With DFT-PBEsol, we obtain for CuPt-ordered AlGaAs₂ (uniaxial strain ∥ [0001]: +3.6%) a lowest zone-center optical phonon frequency (negative if imaginary) of 67.10 1/cm.
Calculations on YGaO₃ (space group R-3c, No. 167) with MACE-MPA-0 (machine-learned potential) yield a lowest zone-center optical phonon frequency (negative if imaginary) of -106.1 1/cm.
With DFT-PBEsol, we obtain for Ti₃SrBa₂O₉ (space group Amm2, No. 38) (biaxially strained by -1.6% in the (001) plane) a cell parameter a of 3.872 Å, a b-axis lattice constant of 5.517 Å, a length of lattice vector c of 17.01 Å, a theoretical density of 5.939 g/cc and an ε⊥ (normal to the (001) plane) of 1.016 %.
Calculations on ZnCd₅O₆ (space group Amm2, No. 38) with DFT-PBE yield a calculated electronic band gap of 0.00 eV. Experimentally, ZnCd5O6 (alloy, Fm-3m) has a band gap of 1.09 eV (film, ARPES).
With PET-OMAD-S (machine-learned potential), we obtain for MgHgZn2O4 (space group P3m1) (+4.5% shear strain between [0001] and [1-100]) a lowest zone-center optical phonon frequency (negative if imaginary) of 24.81 1/cm.
With RPBE, we obtain for Ti₈Si₅Ge₃ (space group C2/m, No. 12) (biaxially strained by -3% in the (100) plane) (remark: doubtful: the average over energy may be far from the value at the Fermi level itself, and can even change the other way) a N(E) within ~0.4 eV of EF of 0.551 states/eV per atom.
Calculations on NbTiN₂ (space group P4/mmm, No. 123) (biaxially strained by +1.6% in the (110) plane) with CHGNet 0.3.0 (machine-learned potential) yield a mean atomic volume of 10.5 Å^3/atom.
With WC, we obtain for PbTiO3 (space group Pm-3m) (at 5 GPa) (remark: doubtful) an electron effective mass m* of 0.63 m_0.